We ran MS1 on scandium sesquitelluride (I4$_{1}$md) and found that its electron band mass is 2.88 m0.
When NaCuClI (P3m1) is calculated with r2SCAN+D4 (remark: doubtful: it includes the strain energy of another functional's geometry), the formation energy per atom is -1.14 eV/atom.
We ran PET-MAD-S 1.6 (machine-learned potential) on HgCu$_{2}$SbSe$_{2}$S$_{2}$ (Fmm2) (m/n superlattice, m = 1, n = 1) and found that its mean atomic volume is 23.6 Å³ per atom.
When Sr3Ca3Zn2 (Pmma) (2 + 2 superlattice) is calculated with BEEF-vdW, the DOS near E$_{F}$ (about ±0.4 eV) is 1.014 states/eV per atom.
We ran MS-B86bl on CaMgNbN3 (C2) and found that its electron band mass is 0.60 m0.
Experimentally, Na0.5K0.5NbO3 (alloy, Amm2) has a refractive index of 2.247 (film, at 670 nm, in the basal plane, 298 K, waveguide refractometry). When sodium potassium niobate (P4mm) (m/n superlattice, m = 2, n = 2) is calculated with DD-RSH-CAM, the E$_{onset}$ (α = 10 μm⁻¹) is 5.064 eV, the reflectance at 589 nm is 12.22 %, the refractive index at a wavelength of 589 nm is 2.075, the optical constant k at λ = 589 nm is 0.000, the refractive index at a wavelength of 193 nm is 2.815 and the optical constant k at λ = 193 nm is 1.083.
As measured, FePt3 (Pm-3m) has a = 3.87 Å and a density of 18.41 g/cm³ (isoferroplatinum, calculated from X-ray cell). When L12 FePt3 (Pm-3m) is calculated with PBEsol (remark: not the ground state), the unit cell dimension a is 3.856 Å, the volumetric mass density is 18.56 g/cm3, the average nearest-neighbour interatomic distance is 2.727 Å and the mean separation ⟨d⟩ between iron and its 12 closest neighbors is 2.727 Å.
We ran RPA@r2SCAN on InSnBi (P3m1) (remark: doubtful: it includes the strain energy of another functional's geometry) and found that its formation energy per atom is 0.10 eV/atom.
We ran PBEsol on TaPd$_{2}$Ni (I4/mmm) and found that its mean atomic volume is 14.0 Å³ per atom.
When ScCoZn (Imma) is calculated with r2SCAN, the formation energy per atom is -0.25 eV/atom.
Measurements on AlAg (R-3m) find a volume of 17.18 Å³/atom (diffraction). We ran PBEsol on AlAg (P$\bar{3}$m1) (m/n superlattice, m = 2, n = 2) and found that its mean atomic volume is 16.3 Å³ per atom.
When Ir$_{3}$PtNi$_{2}$ (P3m1) is calculated with PBEsol, the unit cell dimension a is 2.688 Å, the c is 12.72 Å, the volumetric mass density is 18.54 g/cm3, the average nearest-neighbour interatomic distance is 2.566 Å and the mean separation ⟨d⟩ between nickel and its 12 closest neighbors is 2.597 Å.
We ran r2SCAN+rVV10 on a sheet of FeCl2 (two layers, parallel, Cl over Cl) and found that its unit cell dimension a is 3.492 Å, its average nearest-neighbour interatomic distance is 2.450 Å, its thickness excluding van der Waals radii is 9.159 Å and its interlayer separation d (center to center) is 6.373 Å.
We ran HSE06 on BaSrAu2P2 (Pmm2) (2 + 2 superlattice) (remark: doubtful: it includes the strain energy of another functional's geometry) and found that its formation energy per atom is -0.87 eV/atom.
We ran HSEsol on Dy2VAsO8 (I-4m2) (1 + 1 superlattice) and found that its net magnetization is 0.83 μB/atom.
We ran PBEsol on Mn2CoRhZn4 (P4/mmm) (2 + 2 superlattice) and found that its formation energy per atom is -0.08 eV/atom.
When a 2D sheet of Ni$_{3}$GaTe$_{2}$ is calculated with r2SCAN+D3(BJ), the DOS near E$_{F}$ (about ±0.2 eV) is 0.571 states/eV per atom.
We ran r2SCAN on YLuBiO$_{2}$ (Cmmm) (m/n superlattice, m = 1, n = 1) and found that its volumetric mass density is 8.531 g/cm3, its average nearest-neighbour interatomic distance is 2.458 Å, its unit cell dimension a is 5.421 Å, its b lattice parameter is 13.37 Å, its c is 5.424 Å and its mean separation ⟨d⟩ between yttrium and its 4 closest neighbors is 2.226 Å.
When CaMg$_{2}$Se$_{3}$ (P$\bar{3}$m1) is calculated with HSE06, the mean atomic volume is 22.2 Å³ per atom.
We ran HSE06 on Mg2SiAl2 (P2/m) and found that its incompressibility is 65 GPa.
We ran OFR2 on TiMoSe$_{2}$Te$_{2}$ (P3m1) (remark: doubtful: it includes the strain energy of another functional's geometry) and found that its formation energy per atom is -0.70 eV/atom.
When Sn$_{2}$MoWO$_{8}$ (Imm2) (m/n superlattice, m = 1, n = 1) is calculated with WC, the DOS near E$_{F}$ (about ±0.4 eV) is 0.255 states/eV per atom, the degree of spin polarisation around E$_{F}$ is 28.48 % and the largest on-site spin moment is 2.047 μ_B.
We ran r2SCAN on Mg$_{2}$Co$_{2}$Ga$_{3}$ (C2/m) and found that its DOS near E$_{F}$ (about ±0.4 eV) is 0.563 states/eV per atom.
When Ti$_{3}$MoCu$_{2}$ (P4/mmm) is calculated with PBEsol, the unit cell dimension a is 3.142 Å, the c is 8.795 Å, the volumetric mass density is 7.014 g/cm3, the average nearest-neighbour interatomic distance is 2.639 Å and the mean separation ⟨d⟩ between molybdenum and its 14 closest neighbors is 2.841 Å.